Calculated properties

ordered In₀.₅GaAl₀.₅O₃ (R3, rhombohedral) was studied in HSE06@PBE, where its computed E_gap equals 3.99 eV. Ba₂FeO₆Ta (P4/mmm, tetragonal) ([001], [110] shear strain component = +4.5%) was studied in LDA+U, where its computed E_gap equals 0.00 eV. ordered Mg₀.₅Zn₀.₅Se (P3m1, trigonal) ((0001)-plane biaxial strain: -0.8%) was studied in HSE06@PBE, where its computed E_gap equals 2.67 eV. Ge₂Si₂Ti₃V (Pmmm, orthorhombic) (under 8 GPa) was studied in DFT (r2SCAN), where its computed E_gap equals 0.00 eV. I₆Na₂PbSn (P4/m, tetragonal) was studied in DFT-PBE, where its computed E_gap equals 1.13 eV. A sheet of Tl2O (-1.5% biaxial strain in its plane) was studied in DFT-PBE, where its computed E_gap equals 0.97 eV. ordered Cs₀.₅Rb₀.₅Cl (P3̄m1, trigonal) was studied in B3PW91, where its computed E_gap equals 6.79 eV. Experiment gives KO3Ta (Pm-3m) a band gap of 3.4 eV. Within DFT (r2SCAN), KO₃Ta (Pnma, orthorhombic) is found to have a computed E_gap of 2.23 eV. Within hybrid DFT (HSE06), Sc2In3AlN6 (Pm) (-1% uniaxial strain along [100]) is found to have a computed E_gap of 2.86 eV. Within PW91, ordered MgS₀.₇₅Te₀.₂₅ (Pm, monoclinic) is found to have a computed E_gap of 2.13 eV. MoS₄V (P6̄m2, hexagonal) (uniaxially strained by +1% along [11̄00]) was studied in rev-vdW-DF2, where its computed E_gap equals 0.00 eV. Within HSEsol, WMo2Si6 (C222) (+1.5% biaxial strain in the (010) plane, other dimensions held) is found to have a computed E_gap of 0.45 eV. Within DFT (r2SCAN), SrTi2GeO6 (P4/mmm) (at 2 GPa) is found to have a computed E_gap of 2.42 eV. Within DFT-PBEsol, TiCo6Ge4Si2 (P-6m2) is found to have a computed E_gap of 0.00 eV. In experiments on LaOI (P4/nmm), the optical gap is 4.82 eV (powder, diffuse reflectance edge). LaOI (P4/nmm) was studied in HSE06@PBE, where its computed E_gap equals 5.05 eV. In2GaAlN4 (Cm) was studied in DFT-PBE, where its computed E_gap equals 0.78 eV.